Simulation summary

crystal; symmetry; case; functional; volume [A^3/atom]; experiment
GaBN2; P-62m, no. 189; pressure: 0.5 GPa; LDA; 10.7; -
Sc4GeAlC2; P-6m2, no. 187; -1.5% uniaxial deformation along [0001]; PBE; 17.0; -
PtPdSi2; Pmc2_1, no. 26; -2% uniaxial deformation along [001]; PBEsol; 14.7; -
CoAg; P6_3/mmc, no. 194; ferromagnetic (0001) sheets with alternating magnetization; PBE; 14.6; -
Mg3P2; Pn-3m, no. 224; -; r2SCAN; 21.4; volume = 20.75 Å³/atom (diffraction)
L12 NbCo3; Pm-3m; -; PBE; 12.0; -
CuAu-ordered GaP0.5As0.5; -; -; PET-OMAD-S (machine-learned potential); 21.4; -
ilmenite-type ZnGeO3; -; -1% (10-10) biaxial strain; rigid-ion Morse (force field); 9.6; -
LaSmCr2O6; Pmc2_1, no. 26; -; PBE+U; 12.0; -
anatase TiO2; I4_1/amd, no. 141; -; PET-MAD-S 1.6 (machine-learned potential); 11.3; volume = 11.36 Å³/atom (diffraction)
HfSiO4; R-3m, no. 166; -; MACE-MPA-0 (machine-learned potential); 22.9; HfSiO4 (I41/amd): volume = 10.73 Å³/atom (diffraction)
BaNi2P2; I4/mmm; +2% biaxial strain in the (001) plane; PBEsol; 18.1; -
Ta5NbN6; Cm, no. 8; +0.5% (010) biaxial strain; PET-OMat-S (machine-learned potential); 11.7; -
Tl3Br2I; P-6m2; -; PBEsol; 36.6; -
Sb2S3; R-3m, no. 166; -; PET-OMat-S+D3(BJ) (machine-learned potential); 23.9; Sb2S3 (Pnma): volume = 24.25 Å³/atom (diffraction)
Li3AuMn2O4; Fddd; -; PBE+U; 12.3; -
wurtzite GaP; -; -; PET-OMat-S (machine-learned potential); 20.9; GaP (F-43m): volume = 20.24 Å³/atom (diffraction)
LiH2N; P42/ncm; -; PBE+D3(BJ); 7.0; LiH2N (I-4): volume = 8.13 Å³/atom (diffraction)
TaNbN; P3m1, no. 156; -; PBEsol; 13.3; -
stannite Cu2ZnGeTe4; -; -; PET-OMat-S (machine-learned potential); 28.0; -
MnFe2CoB2; Cm, no. 8; -0.8% (001) biaxial strain; PBE; 8.8; -
PtAg3; Pm-3m; -; PBE; 17.1; -
CdHg5S6; Pm, no. 6; -2.25% (001) biaxial strain; Stillinger-Weber (force field); 24.4; -
V4Zn5; I4/mmm, no. 139; +0.8% (001) biaxial strain; PBEsol; 13.5; unstrained V4Zn5 (I4/mmm): volume = 14.22 Å³/atom (diffraction)
L10 AuAg; -; +0.5% (100) biaxial strain; SevenNet-l3i5 (machine-learned potential); 18.1; -
ordered Na0.5Li0.5AsF6; R-3m, no. 166; pressure: 1.5 GPa; PET-MAD-S 1.6 (machine-learned potential); 14.0; -
Ag3AuIn4N4I4; C2, no. 5; +1.2% uniaxial deformation along [010]; PET-OMat-S (machine-learned potential); 25.3; -
ZrMn4Si2; P4_2/mnm, no. 136; -; PBE; 12.9; -
ordered InSb0.25As0.75; P-43m, no. 215; -; MS2; 29.7; -
GeSi3C6; R3m; -; GFN1-xTB (tight binding); 10.7; -
ordered Mg0.25Zn0.75O; P3m1, no. 156; +1% (0001) biaxial strain; rigid-ion Morse (force field); 11.8; -
ZrMoN2; P4/mmm, no. 123; -; PBEsol; 10.8; -